DFT results

optB88-vdW gives an isolated sheet of HfZr₃S₈ in P3̄m1 (1 layer) a theoretical band gap of 1.06 eV.
As measured, WTe2 (1T', 6-layer polytype) has a band gap of 0.06 eV (quantum spin Hall monolayer on bilayer graphene/6H-SiC, scanning tunneling spectroscopy). r2SCAN predicts that 2H-WTe₂ has a theoretical band gap of 0.89 eV.
As measured, bulk InN (P63mc) has a band gap of 0.7 eV (photoluminescence). r2SCAN0 predicts that the (11-20) surface of wurtzite InN in P63mc (9.0 Å film) has a theoretical band gap of 1.95 eV.
PBEsol predicts that InAlO₃ in Imma has a theoretical band gap of 1.69 eV.
HSE06@PBE gives Bi₃GaO₆ in R3 a theoretical band gap of 3.22 eV.
PBEsol predicts that the (10-10) surface of Mg2CdZn3O6 in P31m (9.9 Å film) has a theoretical band gap of 1.57 eV.
LDA predicts that the (1 0 0) Ta₂NbAl₉ surface in C2/m (8.5 Å film) has a theoretical band gap of 0.00 eV.
B3LYP predicts that stibioclaudetite (SbAsO₃) has a theoretical band gap of 4.80 eV.
HSE06@PBE predicts that BaSrIn2O5 in Cm has a theoretical band gap of 2.15 eV.
Experiment gives bulk KO3Cl (P21/m) a band gap of 8.0 eV (reflection and photoemission yield spectra). HSE06@PBE predicts that the (0 1 0) monoclinic KO₃Cl surface (8.4 Å film) has a theoretical band gap of 6.74 eV.
PBE predicts that the (1 1 0) zinc-blende SnGe surface (6.5 Å film, hydrogen-capped) has a theoretical band gap of 0.93 eV.
LDA predicts that CdHgCl₄ in C2/m has a theoretical band gap of 2.07 eV.